Calculated properties

- PtCoNi₆ in P-6m2: r2SCAN V/N 11.3 Å^3/atom
- Cu₄TiHf₂Si₄ in Immm: r2SCAN V/N 14.2 Å^3/atom
- Ag₂BaF₁₂ in P-4m2: vdW-DF-cx V/N 15.7 Å^3/atom
- chalcopyrite AlCuTe₂: vdW-DF-cx V/N 27.9 Å^3/atom
- MgCuS2 in P3m1: r2SCAN V/N 20.0 Å^3/atom
- Ag2ClI in I-42d: PBEsol V/N 29.2 Å^3/atom
- Ta4ZnGaC2 in P-6m2: PBEsol V/N 14.0 Å^3/atom
- Ba7SrPb2Te10 in Amm2: HSE06 V/N 41.4 Å^3/atom
- Fe₂UCSi in Cmcm: MACE-MPA-0 (machine-learned potential) V/N 13.0 Å^3/atom
- Al₂In₄P₃Sb₂As in R3: PET-OMAD-S (machine-learned potential) V/N 26.7 Å^3/atom
- InGaTe in P3m1: PBEsol V/N 26.2 Å^3/atom
- Ti3Co4Al in Fmmm: r2SCAN V/N 12.9 Å^3/atom
- La3CoGa3Ge2 in P-62m: MACE-MPA-0 (machine-learned potential) V/N 22.0 Å^3/atom
- Cr3Mn4 in I4/mmm: MEAM (force field) V/N 12.2 Å^3/atom
- Ru₂NbTa₃ in Amm2: vdW-DF3-opt2 V/N 16.4 Å^3/atom
- PbCoO₆At in P312: PBEsol V/N 13.7 Å^3/atom
- Pt₈Ge in I4/mmm: r2SCAN V/N 15.2 Å^3/atom
- SnLiRbBr₃Cl₃ in P1: SevenNet-l3i5+D3(BJ) (machine-learned potential) V/N 31.1 Å^3/atom
- Hg₃CdMgO₅ in Cm: PBEsol V/N 13.2 Å^3/atom
- AgBa₂ in P-3m1: PBEsol V/N 48.7 Å^3/atom
- Pb₃Cs₄GeSb₄ in Cm: PET-MAD-S 1.6+D3(BJ) (machine-learned potential) V/N 41.0 Å^3/atom
- Mo₄W₅ in C2/m: PET-OMAD-S (machine-learned potential) V/N 15.5 Å^3/atom
- Ga₂CdGeO₆ in C2/c: PBEsol V/N 12.8 Å^3/atom
- Cd₃Mg₂SSe₄ in Cm: WC V/N 26.7 Å^3/atom
- α-ZrNI in Pmmn: r2SCAN+D3(BJ) V/N 24.3 Å^3/atom
- CdCa₂O₃ in Immm: SevenNet-l3i5+D3(BJ) (machine-learned potential) V/N 13.6 Å^3/atom
- Ag₃YCa₅ in Amm2: PBEsol V/N 28.6 Å^3/atom
- ZnNiY₂ in Fm-3m: SevenNet-l3i5 (machine-learned potential) V/N 21.1 Å^3/atom
- W₂SeTe₃ in P2₁/m: r2SCAN+rVV10 V/N 24.7 Å^3/atom
- WCa₂SeO₈ in P2/c: PET-OMat-S (machine-learned potential) V/N 13.3 Å^3/atom
- HfAg₂Rb₂Te₄ in C222: r2SCAN V/N 35.5 Å^3/atom
- WNa₂O₄ in R-3: r2SCAN V/N 18.2 Å^3/atom; vs experimental value: WNa2O4 (Fd-3m): volume = 13.59 Å³/atom (298 K, diffraction)